formula  symmetry  case  method  remark  result  experimental value
Au1 Hf1 Pt2  I4/mmm, no. 139  biaxial ε$_{∥}$ = -1%, (001) plane  PBEsol  -  density of states within about 0.2 eV of the Fermi level 0.296 states/eV per atom; mean Fermi velocity 6.859 10⁵ m/s; energy relative to the unstrained cell 3.017 meV/atom; mean in-plane stress, positive in tension -3.073 GPa  -
ordered Hg$_{0.5}$Zn$_{0.5}$S$_{0.5}$Se$_{0.5}$  R3m, no. 160  biaxial ε$_{∥}$ = -0.5%, (0001) plane  LDA  -  energy relative to the unstrained cell 0.380 meV/atom; mean in-plane stress, positive in tension -0.524 GPa  -
Ge4 Mo1 Zr1  Cmmm, no. 65  -  LAK  -  volume 17.1 Å³/atom  -
Cu1 Zn2 Zr3  P4/mmm, no. 123  -  HSE06  doubtful: it includes the strain energy of another functional's geometry  formation energy -0.20 eV/atom  -
β-mercury sulfide  -  -  CAM-B3LYP  -  calculated band gap 2.70 eV  HgS (F-43m): optical gap = 0.54 eV (film, absorption edge from transmission and reflection)
Br1 Cl5 Cs2 Pu1  Cm, no. 8  -  PBEsol+U  doubtful: it includes the strain energy of another functional's geometry  energy of mixing from Cs2PuCl6 and Cs2PuBr6 in the P-3m1 structure 2.157 meV/atom  -
ordered FrCl$_{0.25}$Br$_{0.75}$  Pm$\bar{3}$m, no. 221  -  optB88-vdW  -  volume 48.6 Å³/atom  -
Cu2 Ga2 Sc1 Y1  P$\bar{3}$m1, no. 164  P = 3 GPa  HSE06  -  lowest optical phonon at the zone centre (negative if imaginary) 91.89 cm⁻¹  -
Au2 In1 Sb1  Pm, no. 6  ε_[010] = +1.5%, uniaxial  r2SCAN  -  volume 22.2 Å³/atom  -
Cd2SSe  I41/amd  at 2 GPa  N12-SX  -  calculated band gap 0.49 eV  -
Au1 La5 S8  I$\bar{4}$, no. 82  -  PET-OMat-S+D3(BJ) (machine-learned potential)  -  volume 22.8 Å³/atom  -
ordered Cd$_{0.25}$Hg$_{0.25}$Zn$_{0.5}$Te$_{0.5}$Se$_{0.5}$  P2, no. 3  -  PBE0  -  shear modulus (Hill average) 20.10 GPa; Young's modulus (Hill average) 53.10 GPa; highest zone-centre vibration of the computed cell 187.5 cm⁻¹; energy of mixing from CdHgZn2Se4 and CdHgZn2Te4 in the P-42m structure 17.26 meV/atom; Poisson's ratio (Hill average) 0.321; longitudinal speed of sound in a polycrystal 3.520 km/s  -